{"compound": "Mo4AlRuN2", "space_group": "P-6m2", "system": "-1% uniaxial strain along [11-20]", "method": "r2SCAN", "lattice constant c [Å]": 14.63, "density [g/cm³]": 8.911, "mean distance to the nearest neighbour [Å]": 2.302, "shortest distance from N to its first shell of neighbours [Å]": 2.136, "longest distance from N to its first shell of neighbours [Å]": 2.192, "mean transverse strain [%]": 0.367}
{"compound": "scheelite calcium tungstate", "system": "(100) in-plane biaxial strain of +1%", "method": "r2SCAN", "lattice constant c [Å]": 11.47, "density [g/cm³]": 6.021, "mean distance to the nearest neighbour [Å]": 1.909, "shortest distance from O to its first shell of neighbours [Å]": 1.797, "longest distance from O to its first shell of neighbours [Å]": 1.802, "strain normal to the (100) plane [%]": -0.865, "measured": "unstrained CaWO4 (scheelite, I41/a): a = 5.25, c = 11.4 Å, density = 6.12 g/cm³ (X-ray density)"}
{"compound": "GaAl4N5", "space_group": "I-4", "system": "+3% uniaxial strain along [110]", "method": "PBEsol", "lattice constant c [Å]": 4.334, "density [g/cm³]": 3.814, "mean distance to the nearest neighbour [Å]": 1.902, "shortest distance from Ga to its first shell of neighbours [Å]": 1.956, "longest distance from Ga to its first shell of neighbours [Å]": 1.966, "mean transverse strain [%]": -0.868}
{"compound": "CrRhPtPd", "space_group": "P4mm", "system": "(100) in-plane biaxial strain of +1.5%", "method": "r2SCAN", "lattice constant c [Å]": 7.851, "density [g/cm³]": 13.02, "mean distance to the nearest neighbour [Å]": 2.664, "shortest distance from Pd to its first shell of neighbours [Å]": 2.692, "longest distance from Pd to its first shell of neighbours [Å]": 2.869, "strain normal to the (100) plane [%]": -0.820}
{"compound": "nitrogen", "space_group": "R-3c", "system": "at 1 gigapascals", "method": "HSE06+D3", "remark": "doubtful: two programs disagree under rev-vdW-DF2", "lattice constant c [Å]": 12.34}
{"compound": "Au2WSe", "space_group": "R-3m", "method": "PBEsol", "remark": "doubtful", "lattice constant c [Å]": 18.95}
{"compound": "Ba3Ni2O6", "space_group": "I4/mmm", "system": "-1.6% biaxial strain in the (100) plane", "method": "r2SCAN", "lattice constant c [Å]": 21.24, "density [g/cm³]": 6.424, "mean distance to the nearest neighbour [Å]": 2.139, "shortest distance from Ba to its first shell of neighbours [Å]": 2.668, "longest distance from Ba to its first shell of neighbours [Å]": 2.818, "strain normal to the (100) plane [%]": 1.619}
{"compound": "Ge5SnS5Se", "space_group": "P3m1", "system": "(10-10) in-plane biaxial strain of -3%", "method": "PBEsol", "lattice constant c [Å]": 18.75}
{"compound": "CsHP2MoO9", "space_group": "P21/c", "method": "r2SCAN", "remark": "doubtful: two programs disagree under PBEsol", "lattice constant c [Å]": 10.01, "measured": "a = 6.265, b = 14.231, c = 9.67 Å (single crystal, single-crystal X-ray diffraction, on the paper's own axes)"}
{"compound": "Ti2PSb", "space_group": "P63/mmc", "system": "-2% uniaxial strain along [11-20]", "method": "r2SCAN", "lattice constant c [Å]": 12.65, "density [g/cm³]": 5.771, "mean distance to the nearest neighbour [Å]": 2.531, "shortest distance from Sb to its first shell of neighbours [Å]": 2.809, "longest distance from Sb to its first shell of neighbours [Å]": 2.822, "mean transverse strain [%]": 0.567}
{"compound": "Ti2TaNbCo12", "space_group": "P4/mmm", "system": "uniaxially strained by +0.8% along [100]", "method": "r2SCAN", "lattice constant c [Å]": 3.562, "density [g/cm³]": 9.780, "mean distance to the nearest neighbour [Å]": 2.510, "shortest distance from Co to its first shell of neighbours [Å]": 2.502, "longest distance from Co to its first shell of neighbours [Å]": 2.564, "mean transverse strain [%]": -0.264}
{"compound": "okayamalite (Ca2B2SiO7)", "system": "uniaxially strained by +2% along [100]", "method": "r2SCAN", "lattice constant c [Å]": 4.797, "density [g/cm³]": 3.261, "mean distance to the nearest neighbour [Å]": 1.641, "shortest distance from B to its first shell of neighbours [Å]": 1.383, "longest distance from B to its first shell of neighbours [Å]": 1.609, "mean transverse strain [%]": -0.492, "measured": "unstrained Ca2B2SiO7 (P-421m): a = 7.125, c = 4.818 Å (diffraction)"}
{"compound": "SiNH6F", "space_group": "R3m", "method": "HSE06+D3", "remark": "doubtful: two programs disagree under rev-vdW-DF2", "lattice constant c [Å]": 15.45, "shortest distance from H to its first shell of neighbours [Å]": 1.052}
{"compound": "RbMnTe2", "space_group": "I-4m2", "method": "PBEsol", "remark": "doubtful", "lattice constant c [Å]": 14.10, "measured": "a = 4.539, c = 15.055 Å (single crystal, single-crystal X-ray diffraction)"}
{"compound": "Ru2Ge3", "space_group": "R-3c", "system": "(10-10) in-plane biaxial strain of +0.5%", "method": "HSE06", "lattice constant c [Å]": 18.88, "density [g/cm³]": 8.301, "mean distance to the nearest neighbour [Å]": 2.400, "shortest distance from Ge to its first shell of neighbours [Å]": 2.399, "longest distance from Ge to its first shell of neighbours [Å]": 2.510, "strain normal to the (10-10) plane [%]": -0.514, "measured": "unstrained Ru2Ge3 (orthorhombic Ru2Ge3 type, Pbcn): density = 9.23 g/cm³ (X-ray density)"}
{"compound": "GaSnBi", "space_group": "I4mm", "system": "-0.5% biaxial strain in the (100) plane", "method": "r2SCAN", "lattice constant c [Å]": 12.13, "density [g/cm³]": 8.575, "mean distance to the nearest neighbour [Å]": 3.057, "shortest distance from Bi to its first shell of neighbours [Å]": 3.144, "longest distance from Bi to its first shell of neighbours [Å]": 3.581, "strain normal to the (100) plane [%]": 0.504}
{"compound": "AgTlO2", "space_group": "R-3m", "system": "(11-20) in-plane biaxial strain of +1.2%", "method": "r2SCAN", "lattice constant c [Å]": 19.43, "density [g/cm³]": 8.670, "mean distance to the nearest neighbour [Å]": 2.135, "shortest distance from Ag to its first shell of neighbours [Å]": 2.086, "longest distance from Ag to its first shell of neighbours [Å]": 2.086, "strain normal to the (11-20) plane [%]": -1.361, "measured": "unstrained AgTlO2 (3-layer polytype, R-3m): a = 3.568, c = 18.818 Å (powder)"}
{"compound": "β-KrF2", "space_group": "P42/mnm", "method": "r2SCAN+D3(BJ)", "remark": "doubtful", "lattice constant c [Å]": 5.809, "measured": "a = 4.585, c = 5.827 Å (193 K)"}
{"compound": "scheelite-type lutetium orthovanadate", "system": "(110) in-plane biaxial strain of -1.2%", "method": "r2SCAN", "lattice constant c [Å]": 10.87, "density [g/cm³]": 7.133, "mean distance to the nearest neighbour [Å]": 1.821, "shortest distance from V to its first shell of neighbours [Å]": 1.721, "longest distance from V to its first shell of neighbours [Å]": 1.734, "strain normal to the (110) plane [%]": 1.209, "measured": "unstrained LuVO4 (zircon type, I41/amd): density = 6.23 g/cm³"}
{"compound": "stannite Cu2HgSiTe4", "system": "uniaxially strained by +2% along [100]", "method": "HSE06", "lattice constant c [Å]": 11.81, "density [g/cm³]": 6.356, "mean distance to the nearest neighbour [Å]": 2.593, "shortest distance from Cu to its first shell of neighbours [Å]": 2.593, "longest distance from Cu to its first shell of neighbours [Å]": 2.596, "mean transverse strain [%]": -0.832, "measured": "unstrained Cu2HgSiTe4 (stannite, I-42m): density = 6.551 g/cm³ (300 K, X-ray); unstrained Cu2HgSiTe4 (tetragonal, I-42m): a = 6.092, c = 11.831 Å"}
{"compound": "carbon diselenide", "space_group": "P42/mnm", "method": "HSE06+D3", "remark": "doubtful: two programs disagree under rVV10", "lattice constant c [Å]": 6.361}
{"compound": "Li2CaAg2P2", "space_group": "R-3m", "system": "(10-10) in-plane biaxial strain of -1.6%", "method": "r2SCAN", "lattice constant c [Å]": 22.37, "density [g/cm³]": 4.610, "mean distance to the nearest neighbour [Å]": 2.585, "shortest distance from Li to its first shell of neighbours [Å]": 2.514, "longest distance from Li to its first shell of neighbours [Å]": 3.346, "strain normal to the (10-10) plane [%]": 1.052}
{"compound": "SnGeSi6", "space_group": "I-4", "system": "(100) in-plane biaxial strain of +2.4%", "method": "HSE06", "lattice constant c [Å]": 11.44, "density [g/cm³]": 3.312, "mean distance to the nearest neighbour [Å]": 2.412, "shortest distance from Sn to its first shell of neighbours [Å]": 2.582, "longest distance from Sn to its first shell of neighbours [Å]": 2.583, "strain normal to the (100) plane [%]": -1.820}
{"compound": "NaAgZnSnS4", "space_group": "I-4", "system": "(100) in-plane biaxial strain of +2%", "method": "HSE06", "lattice constant c [Å]": 12.99, "density [g/cm³]": 3.801, "mean distance to the nearest neighbour [Å]": 2.453, "shortest distance from Zn to its first shell of neighbours [Å]": 2.377, "longest distance from Zn to its first shell of neighbours [Å]": 2.378, "strain normal to the (100) plane [%]": -2.975}
{"compound": "La2CdPtO6", "space_group": "R-3", "system": "uniaxially strained by +1.2% along [1-100]", "method": "HSE06", "lattice constant c [Å]": 13.58, "density [g/cm³]": 8.212, "mean distance to the nearest neighbour [Å]": 2.107, "shortest distance from La to its first shell of neighbours [Å]": 2.356, "longest distance from La to its first shell of neighbours [Å]": 2.665, "mean transverse strain [%]": -0.458}
{"compound": "hexagonal close-packed aluminum", "system": "uniaxially strained by +1.6% along [0001]", "method": "r2SCAN", "lattice constant c [Å]": 4.705, "density [g/cm³]": 2.779, "measured": "unstrained Al (fcc, Fm-3m): density = 2.7 g/cm³"}
{"compound": "TaS2", "space_group": "R-3m", "system": "+2.4% uniaxial strain along [11-20]", "method": "r2SCAN+D3(BJ)", "lattice constant c [Å]": 35.72, "density [g/cm³]": 6.851, "mean distance to the nearest neighbour [Å]": 2.463, "shortest distance from S to its first shell of neighbours [Å]": 2.463, "longest distance from S to its first shell of neighbours [Å]": 2.475, "mean transverse strain [%]": -0.484, "measured": "unstrained TaS2 (6R, R-3m): a = 3.335, c = 35.85 Å; unstrained TaS2 (hexagonal, P63/mmc): density = 6.86 g/cm³"}
{"compound": "YPd5Al4", "space_group": "P4/mmm", "system": "uniaxially strained by -1.5% along [100]", "method": "r2SCAN", "lattice constant c [Å]": 16.05, "density [g/cm³]": 7.869, "mean distance to the nearest neighbour [Å]": 2.664, "shortest distance from Pd to its first shell of neighbours [Å]": 2.600, "longest distance from Pd to its first shell of neighbours [Å]": 3.129}
{"compound": "C11b molybdenum digermanide", "system": "(100) in-plane biaxial strain of +1.2%", "method": "r2SCAN", "lattice constant c [Å]": 8.290, "density [g/cm³]": 8.720, "mean distance to the nearest neighbour [Å]": 2.683, "shortest distance from Mo to its first shell of neighbours [Å]": 2.707, "longest distance from Mo to its first shell of neighbours [Å]": 2.809, "strain normal to the (100) plane [%]": -0.658, "measured": "unstrained MoGe2 (β, I4/mmm): a = 3.313, c = 8.195 Å (X-ray diffraction); unstrained MoGe2 (β, MoSi2 type, I4/mmm): density = 8.91 g/cm³ (calculated from X-ray cell)"}
{"compound": "Bi2Te3-type indium(III) telluride", "space_group": "R-3m", "system": "uniaxially strained by +0.75% along [11-20]", "method": "r2SCAN+D3(BJ)", "lattice constant c [Å]": 29.25, "density [g/cm³]": 6.579, "mean distance to the nearest neighbour [Å]": 2.928, "shortest distance from In to its first shell of neighbours [Å]": 2.877, "longest distance from In to its first shell of neighbours [Å]": 3.154, "mean transverse strain [%]": -0.263, "measured": "In2Te3 (tetradymite type, R-3m): a = 4.27, c = 29.65 Å (high-pressure phase); unstrained In2Te3 (F-43m): density = 5.75 g/cm³"}
{"compound": "CaZnBiSb", "space_group": "I4/mmm", "system": "-0.5% biaxial strain in the (100) plane", "method": "r2SCAN", "lattice constant c [Å]": 21.89, "density [g/cm³]": 6.764, "mean distance to the nearest neighbour [Å]": 3.004, "shortest distance from Sb to its first shell of neighbours [Å]": 2.770, "longest distance from Sb to its first shell of neighbours [Å]": 2.783, "strain normal to the (100) plane [%]": 0.365}
{"compound": "ZnSc4As4S", "space_group": "R3m", "system": "uniaxially strained by -1.5% along [11-20]", "method": "r2SCAN", "lattice constant c [Å]": 52.57, "density [g/cm³]": 3.597, "mean distance to the nearest neighbour [Å]": 2.539, "shortest distance from As to its first shell of neighbours [Å]": 2.398, "longest distance from As to its first shell of neighbours [Å]": 2.658, "mean transverse strain [%]": 0.560}